DFT results

[LAK on r²SCAN geometries] underdense amorphous InGaZnO₄ of density 5.53 g/cm³, O atom (bonded to 1 In, 1 Ga and 2 Zn; 2.84 Å from the defect) at an O vacancy (charge 0; the missing O was bonded to 3 In and 1 Ga; nearest metals In at 2.2 Å, Ga at 2.2 Å, In at 2.4 Å, In at 2.8 Å and In at 3.0 Å) (remark: such values missed their lab check; a learned potential made the glass): electric quadrupole coupling constant C_Q of the O-17 nucleus = 2.23 MHz
[r²SCAN on HSE06 geometries] α-Al2O3 (space group R-3c), vacancy of O, charge +1, spin 1/2, about C2 symmetry: summed spin population Σρ(Al) = 0.66 electrons, summed spin population Σρ(O) = 0.34 electrons
[B2GP-PLYP-D3(BJ)//ωB97X-D3(BJ)] gas-phase dissociative ionization e⁻ + SiMeF3 → SiF3⁺ + CH3 + 2 e⁻ (remark: not checked against measurements): Eth (thermochemical, 0 K) = 13.38 eV
[rev-vdW-DF2//r²SCAN+rVV10] pristine Cu(111), reaction Hf(OtBu)4 → C16H35HfO4* + H* (by C-H scission; Hf(OtBu)4 = tetrakis(tert-butoxo)hafnium) at a full inhibitor layer of acetic acid (bound by AcOH → C2H3O2* + ½ H2; 6.7 per nm²), less one molecule per cell,, A = 1.48 nm² per cell (remark: not checked against measurements; the inhibitors move aside, over an unknown barrier): transition-state energy relative to the separated reactants = 1.53 eV, ΔE‡ (from the adsorbed state) = 2.16 eV, ΔETS, inhibited minus uninhibited surface, each at its best site = 1.06 eV, ΔE, separated reactants → adsorbed products = 1.17 eV
[DD-PBE0] O interstitial in amorphous In-Ga-Zn-O (In:Ga:Zn = 3:2:1), at a site where it rests at charge 0 as a peroxide ion, with O bonded to In at 2.13 Å, and O bonded to In at 2.26 Å, In at 2.36 Å, In at 2.37 Å (remark: a learned potential made the glass; not checked against measurements, and a related check on crystals missed; a single hole may be bound too weakly; one site in one model): trap depth Ec − Et (0/1−) = 0.17 eV, trap depth Ec − Et (1−/2−) = 1.78 eV, trap level Et − Ev (0/1−) = 3.09 eV, trap level Et − Ev (1−/2−) = 1.49 eV
[transition-state theory with Eckart tunneling on ωB97M-V//ωB97X-D3(BJ)] the gas-phase silylation TiCl4 + Si2Cl6 → Ti(SiCl3)Cl3 + SiCl4 (remark: not checked against measurements): log₁₀ reaction probability per collision (100 °C, high-pressure limit) = -37.1, log₁₀ reaction probability per collision (200 °C, high-pressure limit) = -30.5, log₁₀ reaction probability per collision (300 °C, high-pressure limit) = -26.1, log₁₀ reaction probability per collision (400 °C, high-pressure limit) = -23.1
[HISS] O interstitial in amorphous In-Ga-Zn-O (In:Ga:Zn = 2:1:3), at a site where it rests at charge 0 as a peroxide ion, with O bonded to Zn at 1.99 Å, Zn at 2.01 Å, Zn at 2.41 Å, and O bonded to Zn at 2.05 Å, Zn at 2.18 Å, In at 2.27 Å (remark: a learned potential made the glass; not checked against measurements, and a related check on crystals missed; one site in one model; includes a lasting rearrangement of the glass): trap depth Ec − Et (0/2−) = 0.94 eV, trap level Et − Ev (0/2−) = 2.05 eV
[RPBE] As on the Si site at the Σ11 (113)[11̄0] symmetric tilt grain boundary in fluorite CoSi₂, A = 0.94 nm² per solute (remark: not checked against measurements; the fracture surfaces are metastable): Δ(2γ_int) per solute atom in the Rice-Wang model, solute at its most stable site on either fracture surface (negative = embrittling) = -1.41 eV
[r²SCAN on HSE06 geometries] diamond cubic silicon, nearest-neighbor C_Si–Zn_Si pair, charge -1, spin 1/2, about Cs symmetry, nucleus: Si with 3 Si at 2.34 to 2.36 Å and 1 Zn at 2.42 Å, 3.78 Å from the atom with the most spin (remark: rough, as it's sensitive to the k-mesh; the isotropic part lacks core polarization): ²⁹Si isotropic hyperfine coupling constant = 6.32 MHz, A_dip(²⁹Si) (A∥ = A_iso + 2A_dip) = -0.91 MHz
[ωB97M-V//ωB97X-D3(BJ)] gaseous CF3CO2 (remark: not checked against measurements): AEA = 4.45 eV
[rev-vdW-DF2] subsurface interstitial C under the Si-terminated C54-TiSi2(111) surface, axes a < b < c, 1.5 C atoms/nm², most stable site 2.15 to 4.3 Å deep (remark: the clean surface is partly reconstructed): maximum host-atom displacement = 0.33 Å, energy penalty for host lattice deformation = 1.11 eV
[r²SCAN + a Boltzmann size-effect model] tetragonal CaNi₂Si₂ (space group I4/mmm, No. 139), (110) single crystal, in-plane transport perpendicular to [11̄1], fully diffuse surface scattering (p = 0) (remark: not checked against measurements; its bulk resistivity comes from a calculation that missed its lab check): resistivity at 295 K for a film thickness of 5 nm = 20.4 uOhm cm, resistivity at 295 K for a film thickness of 10 nm = 16.8 uOhm cm, resistivity at 295 K for a film thickness of 20 nm = 14.9 uOhm cm
[PBEsol (partly with r²SCAN force constants) + T-matrix and Boltzmann transport] zinc-blende GaP (space group F-43m), interstitial O, charge -2, no free-carrier scattering, 1e20 defects/cm³ (remark: the same calculation in r2SCAN missed its lab check on dopants that give free carriers; the defect's scattering is probably a little low): mean defect-induced phonon scattering rate at 0.5 THz = 0.029 ns⁻¹, mean defect-induced phonon scattering rate at 1 THz = 0.54 ns⁻¹, mean defect-induced phonon scattering rate at 1.5 THz = 4.0 ns⁻¹, mean defect-induced phonon scattering rate at 2 THz = 32 ns⁻¹, mean defect-induced phonon scattering rate at 3 THz = 86 ns⁻¹
[PBEsol on HSE06 geometries] α-quartz SiO2 (space group P3221), Ge on Si's site, charge -1, spin 1/2, about C1 symmetry, nucleus: Ge with 4 O at 1.80 to 1.92 Å, part of the defect and with the most spin (remark: a lower, rearranged state exists): germanium-73 quadrupole coupling constant (QCC) = 26.7 MHz, Voronoi atomic spin population ρ = 0.414 electrons
[PBEsol on r²SCAN geometries] cubic tantalum carbide (space group Fm3̄m, No. 225), vacancy-mediated migration of W, Ta-site substitutional–vacancy pair, vacancy also on the Ta site (remark: not checked against measurements; activation energies built on it missed their lab check): migration barrier in all three dimensions = 5.32 eV, highest saddle-point energy for solute jumps, relative to the most stable solute–vacancy pair = 5.05 eV
[DFT (LDA)] polar orthorhombic (Pca21) HfO2, clamped to the polar phase's (011) plane at -3% biaxial strain, in its own lowest orientation (remark: not checked against measurements): energy relative to the polar orthorhombic Pca2_1 film = 0.0 meV per formula unit
[r²SCAN with semicore states] amorphous Ga₂O₃, Ga atom (bonded to 5 O at 1.92 to 1.97 Å), quenched structure 4, no defects (remark: such values missed their lab check; a learned potential made the glass): gallium-71 quadrupolar coupling C_Q = 18.1 MHz
[PBE0-D3(BJ)] gas-phase reaction MoF5I → MoF5 + I: Mo-I bond distance to the departing ligand in the reactant complex = 2.618 Å, overall Wiberg-Mayer bond order between the leaving ligand and the rest of the complex = 1.16, relaxed force constant of the dissociating bond = 178 N/m, Σq_Bader over the atoms of the leaving ligand, reactant state = -0.20 e, vertical electronic dissociation energy (unrelaxed fragments) = 198 kJ mol⁻¹
[transition-state theory on rev-vdW-DF2//r²SCAN+rVV10] a-MoO₃ with 4.1 OH/nm² (Mo native oxide model), reaction O-H* + HfCl4 → O-HfCl3* + HCl at a full inhibitor layer of 3-hexyne (bound by hexyne + H* → C6H11*; 2.7 per nm²), lateral cell area 1.46 nm², under 10 Pa of gas (remark: not checked against measurements; from a constrained structure, not a true saddle; one patch of a glass that a learned potential made; the products lie above the transition state; with estimated vibrations): log10 of the rate constant from the adsorbed state in s⁻¹ at 250 °C = 5.3
[RPBE//rev-vdW-DF2] reaction CO* → C* + O* on Si-terminated hexagonal MoSi2(10-11) (remark: not checked against measurements): reaction energy with each species adsorbed separately = -0.52 eV
[PBE0-D3(BJ)/SMD//B3LYP-D4] Si–Ge bond cleavage in SiH(GeH₃)₂-GeH₃ (a cluster model of SiGe) by HF in aqueous solution, 1 M etchant, 3 more waters treated explicitly, associative channel (remark: this method missed its lab check; the change with temperature is unreliable; ωB97M-V's barriers for Ge and SiGe are far above those from measured etch rates): common logarithm of the transition-state theory (TST) rate per bond per second in 1 molar etchant at 80 °C = -4.9
[RPBE] B2 AgCd (remark: the lattice has imaginary phonons at 295 K in one or more functionals): a-axis length = 3.4396 Å [expt.: a = 3.33 Å (diffraction)]
[LAK on r²SCAN geometries] amorphous gallium-zinc oxide (5:1 Ga:Zn), Ga atom (bonded to 5 O at 1.89 to 1.95 Å), quenched structure 1, no defects (remark: such values missed their lab check; a learned potential made the glass): gallium-71 quadrupolar coupling C_Q = 15.5 MHz
[RPBE//rev-vdW-DF2] HCOOH(ads) → COOH(ads) + H(ads) on the Ru(101̄5) surface (remark: not checked against measurements): reaction energy with each species adsorbed separately = -0.65 eV
[B3LYP-D4/C-PCM with 12 explicit outer waters] aqueous [Cu(NH3)5]²⁺, square pyramidal, doublet: Cu–NH₃ distance (mean) = 2.123 Å, nHB donated to outer-shell waters = 5, hydrogen-bond number NHB (donor: outer waters, acceptor: solute) = 0.00
[optB88-vdW//rev-vdW-DF2] hexagonal molybdenum tribromide (space group P6₃/mcm, No. 193) (remark: has imaginary modes; open d shells are described poorly without a U; only collinear orders in a small cell were searched): M_tot per f.u. = 0.00 μ_B, highest magnetic moment on any atom = 1.97 μ_B
[DFT-r2SCAN] Cu2O (space group Pn-3m), La on Cu's site: Bader charge of the La atom in charge state +2 = 2.00 e
[ωB97M-V/C-PCM//B3LYP-D4] wet-etch step in which HF in water breaks the SiH(OH)-Si bond on a Si(100)-like edge of the H-capped Si10 cage, 1 M etchant, 3 more waters treated explicitly, associative channel (remark: this method missed its lab check): relative Gibbs energy of the pre-reactive complex (25 °C, separated reactants as zero) = 21.3 kJ mol⁻¹, Gibbs energy change from the separated reactants to the first intermediate (adduct) at 25 °C = 67.1 kJ mol⁻¹, G_rel of the second TS (Si–Si bond rupture, 25 °C, zero at the isolated reactants) = 80.0 kJ mol⁻¹, relative free energy of the bond-cleaved second intermediate bearing a new group on its center (25 °C, sum of isolated reactants set to zero) = 70.1 kJ mol⁻¹, G_rel of the 3rd TS (2 H transfers, T = 25 °C, separated reactants as reference) = 69.5 kJ mol⁻¹, Gibbs free energy of the product complex relative to the separated reactants at 25 °C = -68.3 kJ mol⁻¹
[rev-vdW-DF2] surface-bound CCC on (210)-oriented TiSi (silicon termination, axial lengths b < c < a) (remark: this method missed its lab check): formation energy relative to CH₄(g) and H₂(g) = 4.86 eV
[r²SCAN+rVV10] originally bare MgO(100) in which 11.4 O per nm² were replaced by 2 F apiece, surface area of 1.41 nm² per cell (remark: a rebuilt layer, which a real surface needn't reach; from a provisional projection; the slab may be too thin): mean ICOHP per F–Mg bond for added F coordinated to 3 Mg and lying more than 0.6 Å below at least one of them = -1.20 eV, average ICOBI-derived bond order between added F and its bonded Mg neighbors (3 in all, at least one more than 0.6 Å above it) = 0.10
[a collision-limit estimate on ωB97M(2)//PBE0-D3(BJ)] gas-phase reaction Sc(NCO)3 → Sc(NCO)2 + NCO (remark: not checked against measurements): log₁₀ of the upper-bound high-pressure-limit rate coefficient in s⁻¹ at 200 °C = -37.4, log₁₀ of the upper-bound high-pressure-limit rate coefficient in s⁻¹ at 300 °C = -27.6, log₁₀ of the upper-bound high-pressure-limit rate coefficient in s⁻¹ at 400 °C = -20.7
[r²SCAN with HSE06 band edges] wurtzite InN (space group P63mc), interstitial C (remark: a further charge may be stable; a lower state may be missing; this method missed its lab check): maximum stable charge state = 4 e, minimum stable charge state = 0.00 e